Q: What does r²SCAN+U give for YCu$_{31}$O$_{48}$ (R3)?
A: The shear modulus G is 88 GPa and the Young's modulus is 228 GPa.

Task: estimate the r2SCAN meta-GGA result for the (111) surface of Ti4TaGe3 (I4/mcm).
Answer: workfunction 4.24 eV

Q: What does r2SCAN meta-GGA give for BaCa(O2)2 (P21/c)?
A: The atomic volume is 15.0 Å^3/atom.

Q: What does r2SCAN meta-GGA give for CoZrO$_{4}$ (P2/c)?
A: The site magnetic moment (max.) is 0.76 μB, the μ$_{0M}$ is 0.00 T and the energy change from FM to the most stable non-FM ordering is -9 meV per magnetic atom.

Q: What does r²SCAN+rVV10 give for a neutral missing sulfur atom in CaPbS$_{2}$ (I4$_{1}$/amd) (at the S-rich extreme)?
A: The E$_{f}$ is 3.61 eV.

Q: What does r²SCAN+rVV10 give for Sc$_{4}$Sb$_{3}$Te (Cmmm)?
A: The B$_{0}$ is 72 GPa.

Task: estimate the r²SCAN+rVV10 result for Zr$_{2}$VW$_{2}$ReO$_{16}$ (P-1).
Answer: B$_{0}$ 65 GPa

Q: What does the study of a defect (r²SCAN+rVV10, against HSE06's band edges) give for an interstitial hydrogen atom in Hg$_{2}$GeSiAs$_{4}$ (I-4)?
A: The defect formation energy (DFE) with E$_{F}$ at the center of the band gap, under defect-favoring growth conditions is 1.11 eV.

Q: What does r²SCAN+rVV10 give for Zr$_{14}$NbAg$_{2}$Hg$_{2}$Sn (0 0 1) (P4$_{2}$/m)?
A: The surface energy per unit area is 2.05 J/m².

Task: estimate the r²SCAN+rVV10 result for GaAl$_{4}$N$_{5}$ (P2$_{1}$).
Answer: B$_{0}$ 210 GPa

Task: estimate the r²SCAN+rVV10 result for MgZn$_{3}$O$_{4}$ (Pmc2$_{1}$).
Answer: atomic volume 11.7 Å^3/atom

Task: estimate the HSE06 hybrid DFT result for orthorhombic perovskite scandium aluminate.
Answer: theoretical E$_{gap}$ 6.57 eV

Q: What does RPBE give for the (10-10) surface of Ni5BeGe3 (P63/mcm) (slab: large)?
A: The RPBE adsorption energy of H is -0.23 eV, the RPBE adsorption energy of S is -0.75 eV and the hydrogen adsorption energy minus sulfur adsorption energy calculated with the RPBE functional is 0.52 eV.

Q: What does r2SCAN meta-GGA give for Mg3N2 (C2/m)?
A: The ΔH$_{f}$ is -0.81 eV atom⁻¹.
As measured, Mg3N2 (Ia-3) has a formation enthalpy of -461.2 kJ/mol, or -0.956 eV/atom (298 K).

Task: estimate the r2SCAN meta-GGA result for Ag$_{2}$CdGeS$_{4}$ (Pna2$_{1}$).
Answer: theoretical E$_{gap}$ 1.32 eV
When it is measured, the optical gap is 2.32 eV (at an unstated temperature, by diffuse reflectance spectroscopy).

Q: What does r2SCAN meta-GGA give for Ti3CuC2 (P63/mmc)?
A: The ΔH$_{f}$ is -0.67 eV atom⁻¹.

Task: estimate the r²SCAN+rVV10 result for the (0001) surface of ZnGa3Ge2As3Te (P-3m1).
Answer: workfunction 6.05 eV

Task: estimate the r²SCANh result for Hf$_{11}$TiN$_{16}$ (P-4).
Answer: ΔH$_{f}$ -1.77 eV atom⁻¹

Task: estimate the r2SCAN meta-GGA result for NiCuAs$_{2}$ (P-3m1).
Answer: atomic volume 15.0 Å^3/atom

Task: estimate the r2SCAN meta-GGA result for Mg$_{12}$TeS$_{11}$ (0 0 1) (Pmmm).
Answer: surface energy per unit area 0.39 J/m²

Q: What does r2SCAN meta-GGA give for Ta$_{8}$Re$_{4}$Au$_{3}$ (I4/mmm)?
A: The theoretical E$_{gap}$ is 0.00 eV.

Task: estimate the r²SCAN+U result for GaRhV$_{2}$O$_{8}$ (C2/m).
Answer: shear modulus G 60 GPa and Young's modulus 153 GPa

Task: estimate the r²SCAN+rVV10 result for Pb$_{3}$ZrTi$_{2}$O$_{12}$ (P2/c).
Answer: total magnetic moment per atom 0.00 μB per atom

Task: estimate the r²SCAN+rVV10 result for Lu$_{3}$Pd$_{5}$ (3 1 0) (Cmcm).
Answer: workfunction 3.73 eV